[PET-OMAD-S (machine-learned potential)] In4ScLuS8 (C2/m) (remark: without LO-TO splitting): highest zone-center phonon frequency = 287 cm⁻¹
[DFT (PBEsol)] ZnMg3Cd2Te6 (P1) (remark: without LO-TO splitting): highest zone-center phonon frequency = 259 cm⁻¹
[DFT (PBEsol)] Y2Pt2Ni (Immm) (remark: without LO-TO splitting): highest zone-center phonon frequency = 238 cm⁻¹
[r2SCAN meta-GGA] Ga2SbS4 (I4/m), (001) plane strained biaxially by +2.4% (remark: without LO-TO splitting): highest zone-center phonon frequency = 392 cm⁻¹
[optB88-vdW] LiScSe2 (R3m) (remark: without LO-TO splitting): highest zone-center phonon frequency = 424 cm⁻¹
[HSE06+D3] GaBr2I (P-1), external pressure of 8 GPa (remark: without LO-TO splitting): highest zone-center phonon frequency = 333 cm⁻¹
[r2SCAN meta-GGA] TaInF6 (R-3) (remark: without LO-TO splitting): highest zone-center phonon frequency = 686 cm⁻¹
[DFT (PBEsol)] Ta4NbMoC3 (P3m1) (remark: without LO-TO splitting): highest zone-center phonon frequency = 670 cm⁻¹
[PET-OMAD-S (machine-learned potential)] Sn3P4 (P-43m) (remark: without LO-TO splitting): highest zone-center phonon frequency = 400 cm⁻¹
[DFT (PBEsol)] HfMo2VC4 (P4/mmm) (remark: without LO-TO splitting): highest zone-center phonon frequency = 737 cm⁻¹
[DFT (PBEsol)] In2ZnGeN4 (I-42m) (remark: without LO-TO splitting): highest zone-center phonon frequency = 678 cm⁻¹
[DFT (PBEsol)] GaCoFeV (F-43m), (001) plane strained biaxially by +1.6% (remark: without LO-TO splitting): highest zone-center phonon frequency = 259 cm⁻¹
[DFT (PBEsol)] rock salt CaTe (remark: without LO-TO splitting): highest zone-center phonon frequency = 162 cm⁻¹
[SG4] D022 VNi3 (I4/mmm) (remark: without LO-TO splitting): highest zone-center phonon frequency = 279 cm⁻¹
[DFT-LDA] ordered Cd0.75Hg0.25S0.5Te0.5 (P3m1) (remark: without LO-TO splitting): highest zone-center phonon frequency = 283 cm⁻¹
[PET-MAD-S 1.6 (machine-learned potential)] Tl3AsSe3 (R3m), external pressure of 0.5 GPa (remark: without LO-TO splitting): highest zone-center phonon frequency = 237 cm⁻¹
[DFT (PBEsol)] In3SbS2 (Immm), external pressure of 0.5 GPa (remark: without LO-TO splitting): highest zone-center phonon frequency = 191 cm⁻¹
[rVV10] PSF3 (Pmn2_1) (remark: without LO-TO splitting): highest zone-center phonon frequency = 890 cm⁻¹
[SOGGA] Zn2SiO4 (P-3m1) (remark: without LO-TO splitting): highest zone-center phonon frequency = 918 cm⁻¹
[HSE12s] 1T-PdSe2 (P-3m1), external pressure of 10 GPa (remark: without LO-TO splitting): highest zone-center phonon frequency = 262 cm⁻¹ [measured: PdSe2 (orthorhombic puckered pentagonal layered, Pbca) at ambient pressure: highest zone-centre phonon = 271.5 cm⁻¹ (300 K, Raman)]
[SevenNet-l3i5 (machine-learned potential)] FeV2 (P-3m1), external pressure of 2.5 GPa (remark: without LO-TO splitting): highest zone-center phonon frequency = 312 cm⁻¹
[DFT (PBEsol)] CaSnTeO6 (P312) (remark: without LO-TO splitting): highest zone-center phonon frequency = 661 cm⁻¹
[HSE06 hybrid DFT] Ag3H2F (I4/mmm) (remark: without LO-TO splitting): highest zone-center phonon frequency = 1632 cm⁻¹
[SevenNet-0 (machine-learned potential)] chalcopyrite InAgS2, [100] axis strained by +2%, remaining dimensions unchanged (remark: without LO-TO splitting): highest zone-center phonon frequency = 288 cm⁻¹